Calculations on hexagonal HgZnS2 (No. 186) (uniaxial strain ε = +2.25% along [1-100]) with r2SCAN meta-GGA yield an effective mass of electrons of 0.10 mₑ.

With DFT (PBE), we obtain for orthorhombic Au2In (No. 38) a formation enthalpy of -0.10 eV atom⁻¹.

Calculations on trigonal CoPdNi (No. 156) with DFT (PBEsol) yield a mean atomic volume of 12.0 Å^3/atom.

Calculations on wurtzite CdSe (No. 186) ((0001) biaxial strain, ε = -1.6%) with DFT (PBEsol) yield a lowest zone-center optical phonon frequency (negative if imaginary) of 30.73 1/cm.

With WC, we obtain for ilmenite-type MgSnO3 (No. 148) ((0001) biaxial strain, ε = -0.5%) an effective mass of electrons of 0.27 mₑ.

With DFT (PBE), we obtain for hexagonal Cs2Zn2Cl3Br3 (No. 187) ((10-10) biaxial strain, ε = -1.2%) a lattice constant c of 6.270 angstrom, a calculated density of 3.923 g/cm^3, an avg. NN distance r_NN of 2.793 angstrom, a d_min(Zn–first shell) of 2.490 angstrom, a longest center-to-vertex distance in the Zn coordination polyhedron of 2.651 angstrom and a strain along the (10-10) plane normal of 0.720 %.

Calculations on tetragonal Zr2Ga3Al3 (No. 119) with PET-OMAD-S (machine-learned potential) yield a bulk modulus K of 97 GPa.

With r2SCAN meta-GGA, we obtain for Cs3Co2F9 (P63/mmc) a largest atomic spin magnetic moment of 3.190 Bohr magnetons.

With GFN1-xTB (tight binding), we obtain for orthorhombic WMo3Se8 (No. 25) ((010) biaxial strain, ε = -0.75%) (remark: doubtful: it relaxed to a cell whose proportions differ from the given one's by over 8%) a calculated lowest direct bandgap of 1.269 eV.

Calculations on TiZr2NbSi8 (Pmm2) with DFT (PBE) yield an electronic DOS in a window of about ±0.4 eV centered on the Fermi energy of 0.351 states/eV per atom.

When ZnTe (P63mc) is measured, the band gap is 2.3 eV (nanostructure, micro-photoluminescence of single nanowires at room temperature). With r2SCAN meta-GGA, we obtain for wurtzite ZnTe (P63mc) a calculated E_g of 1.67 eV.

With PBEsol0, we obtain for tetragonal Cd4HgS5 (No. 119) (shear strain of +4.5% between the [100] and [001] directions) a calculated E_g of 1.98 eV.

With DFT (PBEsol), we obtain for triclinic Hf2ZrSi3N8 (No. 1) a calculated E_g of 2.60 eV.

With WC, we obtain for monoclinic BiSbSe3 (No. 9) ((100) biaxial strain, ε = -2%) a mean atomic volume of 26.3 Å^3/atom.

Calculations on monoclinic BiP4TaO10 (No. 7) with MACE-MPA-0 (machine-learned potential) yield a lowest zone-center optical phonon frequency (negative if imaginary) of 25.00 1/cm.

Calculations on monoclinic Li2Cu2TeO6 (No. 12) with PBE0 yield a calculated lowest direct bandgap of 4.810 eV and a largest atomic spin magnetic moment of 0.733 Bohr magnetons.

Calculations on orthorhombic ZnFeNiO4 (No. 74) ((100) biaxial strain, ε = +0.5%) with CHGNet 0.3.0 (machine-learned potential) yield a mean atomic volume of 10.7 Å^3/atom.

With RPBE, we obtain for rhombohedral SnSi3 (No. 160) (uniaxial strain ε = -1.5% along [0001]) a mean atomic volume of 24.5 Å^3/atom.

With DFT (PBE), we obtain for trigonal Cd2HgZnS4 (No. 156) a calculated E_g of 0.57 eV.

Calculations on rhombohedral In2GaAlO6 (No. 146) with HSE03 yield a calculated E_g of 3.52 eV.

With DFT (PBE), we obtain for tetragonal TaNb2MoCo8 (No. 115) an electronic DOS in a window of about ±0.4 eV centered on the Fermi energy of 1.547 states/eV per atom, a spin polarisation in the vicinity of the Fermi level of -13.46 % and a largest atomic spin magnetic moment of 0.585 Bohr magnetons.

Calculations on rhombohedral PbFe2TiO6 (No. 146) with HSE06 hybrid DFT yield a calculated lowest direct bandgap of 2.666 eV and a largest atomic spin magnetic moment of 4.123 Bohr magnetons.

Calculations on tetragonal Cd2MnGeO5 (No. 129) with r2SCAN meta-GGA yield a net magnetization of 0.00 μ_B/atom.

With SevenNet-l3i5+D3(BJ) (machine-learned potential), we obtain for tetragonal LiGaO2 (No. 123) (uniaxial strain ε = +1.6% along [001]) (remark: without LO-TO splitting) a highest Γ-point phonon frequency of 593 1/cm.

Calculations on hexagonal Zr2N2S (No. 194) (shear strain of +2.25% between the [1-100] and [11-20] directions) with r2SCAN meta-GGA yield an effective mass of electrons of 0.43 mₑ.

Calculations on monoclinic GeSiN2O (No. 4) (uniaxial strain ε = -1% along [010]) with DFT (PBEsol) yield an avg. transverse strain ε_T of 0.182 %.

With PBE+D3(BJ), we obtain for Li2CuF4 (P21/c) a mean atomic volume of 9.9 Å^3/atom.

Calculations on orthorhombic Fe3CoPt4Ni4 (No. 25) (+2% strain along [100], no Poisson relaxation) with DFT (PBEsol) yield a net magnetization of 1.27 μ_B/atom.

Calculations on GaAlPN (Pmm2) with DFT (PBEsol) yield a calculated density of 3.903 g/cm^3, an avg. NN distance r_NN of 2.063 angstrom, a unit cell dimension a of 3.488 angstrom, a b-axis length of 3.530 angstrom, a lattice constant c of 4.895 angstrom and a mean bond length between the N site and its 4 nearest neighbours of 2.011 angstrom.

Calculations on trigonal Sn4PtTe10 (No. 164) (pressurized to 8 GPa) with DFT (PBEsol) yield an electronic DOS in a window of about ±0.4 eV centered on the Fermi energy of 0.480 states/eV per atom.

With PET-OMat-S (machine-learned potential), we obtain for tetragonal Ba2CoZnS4 (No. 123) a formation enthalpy of -1.13 eV atom⁻¹.

With PET-MAD-S 1.6 (machine-learned potential), we obtain for orthorhombic NbMo2 (No. 69) a lowest zone-center optical phonon frequency (negative if imaginary) of 121.1 1/cm.